{"compound": "TiIr2Ga", "space_group": "I4/mmm", "method": "HSE06", "remark": "doubtful: it includes the strain energy of another functional's geometry", "formation energy [eV/atom]": -1.01}
{"compound": "OsRuRh8", "space_group": "No. 10", "method": "r²SCAN", "formation energy [eV/atom]": 0.01}
{"compound": "Mo2Cr2CN3", "space_group": "P3m1", "method": "SevenNet-0 (machine-learned potential)", "formation energy [eV/atom]": -0.27}
{"compound": "Ag4Al", "space_group": "No. 87", "method": "r2SCAN+D4", "formation energy [eV/atom]": -0.03}
{"compound": "K2SiAs2", "space_group": "No. 72", "method": "PBEsol", "formation energy [eV/atom]": -0.45}
{"compound": "Sr2UCoO6", "space_group": "Fm-3m", "method": "HSE06", "formation energy [eV/atom]": -2.73}
{"compound": "Ba2Cu2Cd2S5", "space_group": "No. 12", "method": "r²SCAN", "formation energy [eV/atom]": -1.27}
{"compound": "Co2Ni8Zn", "space_group": "No. 12", "method": "HSE06", "remark": "doubtful: it includes the strain energy of another functional's geometry", "formation energy [eV/atom]": -0.08}
{"compound": "HfNb2Te6", "space_group": "C2/m", "system": "sheet, 1 layer", "method": "vdW-DF3-opt1", "remark": "doubtful: it includes the strain energy of another functional's geometry", "formation energy [eV/atom]": -0.46}
{"compound": "AuSn", "space_group": "Pnma", "method": "PBEsol", "formation energy [eV/atom]": -0.20, "lab value": "AuSn (nickel arsenide structure, P63/mmc): formation enthalpy -31 kJ/mol"}
{"compound": "Sc2Pt2In", "space_group": "No. 127", "method": "HSE06", "remark": "doubtful: it includes the strain energy of another functional's geometry", "formation energy [eV/atom]": -1.20}
{"compound": "ZrSnO4", "space_group": "I41md", "method": "vdW-DF-C09", "remark": "doubtful: it includes the strain energy of another functional's geometry", "formation energy [eV/atom]": -2.64}
{"compound": "TiNbGe", "space_group": "P-62m", "method": "r²SCAN", "formation energy [eV/atom]": -0.63}
{"compound": "Pt6Zn8Al", "space_group": "R-3", "method": "HSE06", "remark": "doubtful: it includes the strain energy of another functional's geometry", "formation energy [eV/atom]": -0.59}
{"compound": "Au6Ag5In", "space_group": "No. 71", "method": "PET-MAD-S 1.6 (machine-learned potential)", "formation energy [eV/atom]": -0.08}
{"compound": "LaBi3In4O12", "space_group": "No. 6", "method": "revTPSS", "remark": "doubtful: it includes the strain energy of another functional's geometry", "formation energy [eV/atom]": -1.68}
{"compound": "SrCa3Ag4", "space_group": "No. 123", "method": "SOGGA", "remark": "doubtful: it includes the strain energy of another functional's geometry", "formation energy [eV/atom]": -0.20}
{"compound": "KVCl6", "space_group": "No. 216", "method": "PBEsol", "formation energy [eV/atom]": -1.30}
{"compound": "Ag3AsS4", "space_group": "No. 121", "method": "optPBE-vdW", "remark": "doubtful: it includes the strain energy of another functional's geometry", "formation energy [eV/atom]": -0.14}
{"compound": "Hf4IrRh3As4", "space_group": "No. 215", "method": "LAK", "formation energy [eV/atom]": -1.01}
{"compound": "Hf2NbAl", "space_group": "No. 63", "method": "PBEsol", "formation energy [eV/atom]": -0.22}
{"compound": "BaRh2In", "space_group": "No. 166", "method": "optB86b-vdW", "remark": "doubtful: it includes the strain energy of another functional's geometry", "formation energy [eV/atom]": -0.28}
{"compound": "AuGaTe3", "space_group": "P-1", "method": "PET-OMat-S+D3(BJ) (machine-learned potential)", "formation energy [eV/atom]": -0.11}
{"compound": "CsRb2Ag3Sb2", "space_group": "No. 166", "method": "HSE06", "formation energy [eV/atom]": -0.42}
{"compound": "CuHg2GaS4", "space_group": "No. 82", "method": "HSE06", "formation energy [eV/atom]": -0.49}
{"compound": "InGa4P3NSb", "space_group": "Cm", "method": "r²SCAN", "formation energy [eV/atom]": -0.32}
{"compound": "TaW5As6", "space_group": "No. 38", "method": "HSE06", "remark": "doubtful: it includes the strain energy of another functional's geometry", "formation energy [eV/atom]": 0.04}
{"compound": "Zr2CoNiGe2", "space_group": "No. 26", "method": "LDA", "remark": "doubtful: it includes the strain energy of another functional's geometry", "formation energy [eV/atom]": -0.83}
{"compound": "V3MoRu12", "space_group": "No. 44", "method": "PET-OMAD-S (machine-learned potential)", "formation energy [eV/atom]": -0.11}
{"compound": "Ag3Sb", "space_group": "No. 194", "method": "PBEsol", "formation energy [eV/atom]": 0.01, "lab value": "Ag3Sb (Pmm2): formation enthalpy 1.13 kJ/mol (powder, EMF of galvanic cells against temperature)"}
{"compound": "MgPb2S2Se", "space_group": "No. 156", "method": "r2SCAN+rVV10", "remark": "doubtful: it includes the strain energy of another functional's geometry", "formation energy [eV/atom]": -0.97}
{"compound": "BiNbO4", "space_group": "No. 15", "method": "LDA", "remark": "doubtful: it includes the strain energy of another functional's geometry", "formation energy [eV/atom]": -2.41}